PET-OMAD-S (machine-learned potential) gives delta′-NbN a Voigt–Reuss–Hill shear modulus of 171.6 GPa, a Young's modulus (Voigt–Reuss–Hill average) of 431.0 GPa, a second-order elastic constant C11 of 504.8 GPa, a second-order elastic constant C12 of 194.6 GPa, a second-order elastic constant C13 of 178.5 GPa and a second-order elastic constant C33 of 535.0 GPa. In the lab, NbN (hexagonal) shows a Young's modulus of 480 GPa. In the lab, NbN (phase not stated) shows a shear modulus of 156 GPa (isotropic average).
vdW-DF3-opt1 predicts that tetragonal Zr-Ir-Li compound ZrIr2Li [#123] has a mean density of states in a window of roughly ±0.2 eV centred on E_F of 0.546 states/eV per atom.
DD-RSH-CAM predicts that rock-salt CaSe has a calculated VBM–CBM gap of 3.55 eV. When it is measured, the band gap is 3.85 eV (NaCl structure, 2 K, indirect, X-Gamma).
r²SCAN predicts that cubic Ni-Au compound NiAu7 [#225] has a volumetric mass density of 17.85 g/cm³, an average nearest-neighbor distance of 2.870 Å, a unit cell dimension a of 8.118 Å and a ⟨d_NN⟩ (Au site, 12-fold coordination) of 2.870 Å.
r²SCAN gives rhombohedral indium aluminum selenide (In3AlSe6) [#146] ((0001) in-plane biaxial strain of -0.75%) a ΔE vs. the undeformed cell of 1.209 meV atom⁻¹ and a mean in-plane stress σ_∥ (positive = tensile) of -1.073 GPa.
r²SCAN gives rhombohedral rubidium rhodium selenide (RbRhSe2) [#166] a lowest q = 0 optical phonon frequency ν_opt (minus sign if imaginary) of 74.19 1/cm, an isotropic average of the lattice thermal conductivity tensor at 300 K of 5.088 W/(m K), a phonon thermal conductivity perpendicular to the c-axis at 300 K of 6.285 W/(m K), a lattice thermal conductivity in the c direction at 300 K of 2.692 W/(m K) and an isotopically pure lattice thermal conductivity κ_pure at 300 K, averaged over x, y and z of 5.168 W/(m K).
optB86b-vdW+U predicts that Cu2CrInO4 [C2/m] (remark: not the ground state) has a max. atomic spin moment m_s of 2.937 μB.
PET-MAD-S 1.6 (machine-learned potential) gives NiAs-type TiS (remark: without LO-TO splitting) a highest optical phonon frequency at Γ of 331 1/cm.
evGW0@PBEsol gives cubic Li3Sb ((001) in-plane biaxial strain of +1%) a calculated VBM–CBM gap of 1.28 eV. Measurements on unstrained Li3Sb (β, Fm-3m) find a band gap of 1.25 eV.
r2SCAN+D3(BJ)+SOC predicts that cubic Nb-V-Al compound Nb6VAl [#200] has a calculated VBM–CBM gap of 0.00 eV.
DFT-LDA predicts that tetragonal CsMg4PAs2 [#123] (under an applied pressure of 4.5 GPa) has a lowest q = 0 optical phonon frequency ν_opt (minus sign if imaginary) of 72.96 1/cm.
HSE predicts that rhombohedral Mg-Hf compound Mg3Hf2 [#166] has a mean density of states in a window of roughly ±0.2 eV centred on E_F of 0.364 states/eV per atom.
r²SCAN gives C54 TiSi2 [Fddd] (-2.4% uniaxial strain along [100]) (remark: without LO-TO splitting) a highest optical phonon frequency at Γ of 445 1/cm.
HSE predicts that Hg2Zn2Se3Te [R3m] has a calculated VBM–CBM gap of 0.57 eV.
PET-MAD-S 1.6 (machine-learned potential) gives triclinic Sn3GeS8 [#1] a Voigt–Reuss–Hill shear modulus of 6.98 GPa, a Young's modulus (Voigt–Reuss–Hill average) of 17.67 GPa, a Γ-point frequency of the computational cell's topmost phonon branch of 412.7 1/cm, an energy relative to the composition-weighted average of SnS2 and GeS2 in their P21 forms of -6.736 meV atom⁻¹, a Poisson's ratio (Hill) of 0.266 and a longitudinal wave velocity of the polycrystalline aggregate of 2.552 km/s.
MACE-MPA-0+D3(BJ) (machine-learned potential) predicts that orthorhombic CN [#58] ([010] axis strained uniaxially by -0.5%) (remark: without LO-TO splitting) has a highest optical phonon frequency at Γ of 1176 1/cm. In the lab, unstrained CN (Pbca) shows a highest zone-centre phonon of 2340 cm⁻¹ (20 K, Raman spectroscopy).
GGA-PBEsol gives tetragonal Ti-Nb-Cu-Al compound TiNbCuAl5 [#123] an incompressibility of 124 GPa.
GGA-PBEsol predicts that SrLaPt2As2 [P-3m1] has a mean density of states in a window of roughly ±0.2 eV centred on E_F of 0.316 states/eV per atom, a Voigt–Reuss–Hill shear modulus of 40.28 GPa, a Young's modulus (Voigt–Reuss–Hill average) of 105.6 GPa, a second-order elastic constant C11 of 193.5 GPa, a second-order elastic constant C12 of 114.2 GPa and a second-order elastic constant C13 of 43.28 GPa.
GGA-PBEsol predicts that monoclinic indium tin oxide (In4SnO8) [#12] (remark: doubtful) has an ε(0) of 11.3.
PET-OMat-S+D3(BJ) (machine-learned potential) gives stibnite Sb2S3 [#62] ((001) in-plane biaxial strain of +3%) a lowest q = 0 optical phonon frequency ν_opt (minus sign if imaginary) of 15.87 1/cm.
vdW-DF-cx predicts that triclinic Al4SeS3Cl4 [#1] has a calculated VBM–CBM gap of 3.86 eV.
DFT-LDA predicts that tetragonal AgPbTeF [#129] (remark: doubtful: it includes the strain energy of another functional's geometry) has a formation energy of -1.03 eV/atom.
PET-OMat-S (machine-learned potential) predicts that tetragonal yttrium gold zinc germanide (YAuZn2Ge) [#107] has an incompressibility of 85 GPa.
OFR2 predicts that Ta2AlC MAX phase has a mean density of states in a window of roughly ±0.2 eV centred on E_F of 0.327 states/eV per atom.